Computed values

HSE gives In5GaP2As4 [P4mm] (at 1.5 GPa) a theoretical band gap of 0.00 eV.
As measured, GdKS2 (R-3m) has a = 4.075, c = 21.89 Å (α-NaFeO2 type, X-ray diffraction). GGA-PBEsol gives GdKS2 [R-3m] a density of 4.221 g/cm³, a mean distance to the nearest neighbour of 2.864 Å, a lattice constant a of 4.041 Å, a lattice constant c of 21.74 Å and a mean distance from the K site to its 6 nearest neighbours of 3.168 Å.
GGA-PBEsol gives Ag2ZnSiS4 [Pc] a hole mass (harmonic mean over directions) of 0.779 m_e.
Experimentally, unstrained Ti5Al2C3 (R-3m) has a = 3.064, c = 48.23 Å (powder, X-ray diffraction). r²SCAN gives Ti5Al2C3 MAX phase (uniaxial [11-20] strain of +2%) a lattice constant c of 48.35 Å, a density of 4.107 g/cm³, a mean distance to the nearest neighbour of 2.252 Å, a shortest distance from C to its first shell of neighbours of 2.064 Å, a longest distance from C to its first shell of neighbours of 2.211 Å and a mean transverse strain of -0.355 %.
PET-OMat-S (machine-learned potential) gives Zr2CoPtSi2 [C2/m] a formation energy of -0.95 eV per atom.
MACE-MPA-0 (machine-learned potential) gives Hf2Ni12Si7 [P-3] a formation energy of -0.65 eV per atom.
SCAN gives V2MoSi [Ama2] a density of states within about 0.2 eV of the Fermi level of 0.705 states/eV per atom.
optB88-vdW predicts that TaMoSi2C4 [P3m1] (P3m1 order with 10% unlike pairs) has a density of states within about 0.4 eV of the Fermi level of 0.382 states/eV per atom.
GGA-PBEsol gives La2RhIn4Si2 [I4/mmm] a lowest optical phonon at the zone centre (negative if imaginary) of 61.35 cm⁻¹.
EAM (force field) predicts that CoW3 [Fm-3m] has a volume of 15.2 Å³ per atom.
GGA-PBEsol predicts that LiAgPb2Cl6 [R3] has a median energy of the optical transitions of 6.468 eV.
r2SCAN+SOC predicts that Nb2TiWC4 [P3m1] has a volume of 12.7 Å³ per atom.
HSE predicts that Sn4GaS8 [F-43m] has a bulk modulus of 47 GPa.
r²SCAN predicts that D022 Pd3In (ε_biax = -3% in the (001) plane) has a volume of 15.8 Å³ per atom.
r²SCAN predicts that WIr3Co2 [C2/m] (uniaxial [001] strain of -2.25%) has a net magnetic moment of 0.58 μB per atom.
EAM (force field) predicts that Fe4Pt4Ni [I4/mmm] has a lowest optical phonon at the zone centre (negative if imaginary) of 68.00 cm⁻¹.